Calculated properties

Task: estimate the r2SCAN result for ZrCo6Ge3Si3 (P-6m2, hexagonal) (under uniaxial strain of +0.8% in the [1-100] direction).
Answer: calculated bandgap energy 0.0 eV

Task: estimate the GW (G₀W₀@PBEsol) result for In2GaAlAs4 (Cm, monoclinic).
Answer: calculated bandgap energy 0.9 eV

Q: What does HSE06@PBE give for Hf2GeSiO8 (I-4m2, tetragonal) (+3% [110]/[001] shear strain)?
A: The calculated bandgap energy is 6.8 eV.

Task: estimate the PBE0@PBE result for MoWS2Se2 (P-6m2, hexagonal).
Answer: calculated bandgap energy 1.9 eV
Measurements on MoWS2Se2 (alloy, P63/mmc) find an optical gap of 1.74 eV (nanostructure, UV-Vis absorbance).